HSE12 predicts that CsRb2Au3Sb2 (space group No. 166) (lattice fixed to that of CsK2Au3Sb2) has a calculated E_gap of 1.7 eV.
optB88-vdW gives C2H7ClN4O5 (space group No. 14) (external pressure of 4 GPa) a calculated E_gap of 4.8 eV.
Measurements on SnTiO3 (R-3) find a band gap of 1.82 eV (powder, diffuse reflectance). AM05 gives cubic perovskite SnTiO3 (Pmmm prior to relaxation) a calculated E_gap of 1.0 eV.
As measured, unstrained ZnSnAs2 (I-42d) has a band gap of 0.73 eV. HSE06 predicts that chalcopyrite ZnSnAs2 (-0.75% biaxial strain parallel to (001)) has a calculated E_gap of 0.7 eV.
PBEsol predicts that Mn2AgSnTe4 (space group No. 121) has a calculated E_gap of 0.0 eV.
HSE06 predicts that K5AuP2 (space group R-3m) has a calculated E_gap of 1.7 eV.
PBEsol predicts that GeSi5 (space group P-3m1) (+1% uniaxial strain along [0001]) has a calculated E_gap of 0.2 eV.
AM05 predicts that TiCo4Al3 (space group No. 139) (external pressure of 12 GPa) has a calculated E_gap of 0.0 eV.
HSE06 predicts that PtIrNi (space group P3m1) has a calculated E_gap of 0.0 eV.
AM05 gives CdSiF6 (space group R-3) a calculated E_gap of 5.0 eV.
Experiment gives GeO2 (rutile, P42/mnm) a band gap of 4.68 eV (10 K, optical absorption). HSE06 gives α-cristobalite GeO2 (space group No. 92) a calculated E_gap of 5.6 eV.
Experimentally, unstrained ZnV2O6 (C2/m) has a band gap of 2.09 eV (powder, diffuse reflectance). HSE12 gives brannerite-type ZnV2O6 (space group No. 12) (under uniaxial strain of -1% in the [001] direction) a calculated E_gap of 4.0 eV.
Measurements on Sb2S3 (orthorhombic) find a band gap of 1.7 eV (0 K, approximate). rev-vdW-DF2 gives Sb2S3 (space group No. 11) a calculated E_gap of 0.8 eV.
When ZrO2 (Fm-3m) is measured, the band gap is 5.8 eV (cubic fluorite, indirect). rVV10+U gives cubic ZrO2 (space group No. 225) a calculated E_gap of 3.3 eV.
HSE06 gives MgZrCoIn (space group F-43m) a calculated E_gap of 0.7 eV.
HSE06 predicts that Sr2Ge3O8 (space group C2/m) has a calculated E_gap of 4.7 eV.
r2SCAN predicts that Ga3Al5N7As (space group No. 156) has a calculated E_gap of 0.0 eV.
As measured, unstrained LiTaO3 (R3c) has a band gap of 4.7 eV. r²SCAN0 gives LiNbO3-type LiTaO3 (under uniaxial strain of +1% in the [1-100] direction) a calculated E_gap of 6.4 eV.
HSE06 predicts that V4C2SnGe (space group P-6m2) has a calculated E_gap of 0.0 eV.
HSE06 predicts that CdHgSSe (space group No. 156) has a calculated E_gap of 0.8 eV.
DD-RSH-CAM gives CaInBr3 (space group No. 160) (lattice fixed to that of CaInCl3) a calculated E_gap of 5.2 eV.
HSE06 gives Al2Ge2O7 (space group C2/m) (at 9 GPa) a calculated E_gap of 6.2 eV.
vdW-DF3-opt1 predicts that Sc3RuIr2Al3 (space group No. 189) (under uniaxial strain of -3.6% in the [0001] direction, other dimensions fixed) has a calculated E_gap of 0.0 eV.
HSE06 gives Cu2CdSnS3Se (space group Cm) (Cm order with 50% unlike pairs) a calculated E_gap of 0.0 eV.
HSE06 gives Ba2CdAs2 (space group Ibam) (+3% shear strain between [001] and [010]) a calculated E_gap of 1.3 eV.
r2SCAN predicts that La2AsBi (space group No. 227) has a calculated E_gap of 0.0 eV.
r2SCAN predicts that Pt4Pd5 (space group No. 139) (external pressure of 6 GPa) has a calculated E_gap of 0.0 eV.
r2SCAN gives Ir2Pd2CoNi3Si4 (space group No. 42) (under +2.25% shear between [010] and [100]) a calculated E_gap of 0.0 eV.
HSE06 predicts that CsRbSn2O3 (space group No. 166) has a calculated E_gap of 1.8 eV.
HISS gives Pd3Ni4 (space group No. 44) (magnetic ordering: ferromagnetic) a calculated E_gap of 0.0 eV.
HSE06 predicts that Cd5S2SeTe2 (space group No. 8) has a calculated E_gap of 1.3 eV.
HSEsol gives Ca2Zn4AlSi3 (space group No. 21) a calculated E_gap of 0.0 eV.